compound; space group; case; functional; calculated smallest direct gap [eV]; measured
TaNbSe5; Cm; +3% uniaxial strain along [001], other dimensions held; HSE06@PBE; 1.344; -
ZrGeO4; Cmmm; -; HSE06@PBE; 3.066; -
tetragonal ZrO2; P42/nmc; -; GW (G0W0 from PBE); 5.646; ZrO2 (tetragonal, P42/nmc): smallest direct gap 5.87 eV (film, nanostructure, 5 nm layers in Al2O3 nanolaminate, Al2O3 absorption subtracted, optical transmission and reflection)
Pb2HfTiO6; P4mm; -; PBE0; 4.717; -
BP; -; ultrathin sheet; PBE; 0.899; -
rhombohedral NaLiTaNbO6; R3; (11-20) plane strained biaxially by +3%; HSE06@PBE; 4.882; -
TlPbI3; Pm-3m; -; GW (G0W0 from PBE); 2.056; TlPbI3 (Cmcm): band gap 2.3 eV
Li3SbO4; I4/mmm; +0.8% biaxial strain in the (001) plane; HSEsol; 3.835; -
trigonal GaAl2PAs2; P3m1; -; GW (G0W0 from PBE); 2.288; -
tetragonal HfTiO4; I41md; (001) plane strained biaxially by +0.75%; GW (G0W0 from PBE); 4.114; -
ZrSiC2; P3m1; -; PBE; 0.792; -
tetragonal Zn2STe; P-4m2; -; PBEsol; 0.912; -
rutile SnO2; -; -; GW (G0W0 from PBE); 2.428; band gap 3.6 eV (tetragonal)
rhombohedral Zr4TiO10; R-3m; -; B3LYP+D3(BJ)-ATM; 4.024; -
rhombohedral Ba2OS; R-3m; +2% biaxial (0001) strain at constant perpendicular cell length; HSE06@PBE; 3.300; -
PbSi7C8; P3m1; on the lattice of GeSi7C8; r²SCAN; 1.192; -
hexagonal YH3O3; P63; -; PBEsol; 3.998; -
tetragonal MgLa2O4; I4/mmm; -; PBEsol; 2.511; -
hexagonal MoSeTe; P63mc; -; PBEsol0; 2.543; -
SiO2; P3221; at 9 GPa; PBE; 6.348; SiO2 (P42/mnm) at ambient pressure: optical gap 8.75 eV (single crystal, 290 K, optical absorption threshold)
rhombohedral Cd2I3Cl; R-3m; -; LDA; 1.688; -
cubic SrHF; F-43m; (001) plane strained biaxially by +0.75%; AM05; 4.655; -
rhombohedral TlBiSe2; R-3m; (0001) plane strained biaxially by -1%; r2SCAN+rVV10; 0.399; -
Mo2SeTe3; -; ultrathin sheet, +1% in-plane uniaxial strain perpendicular to the shortest lattice vector, other dimensions fixed; optB88-vdW; 1.213; -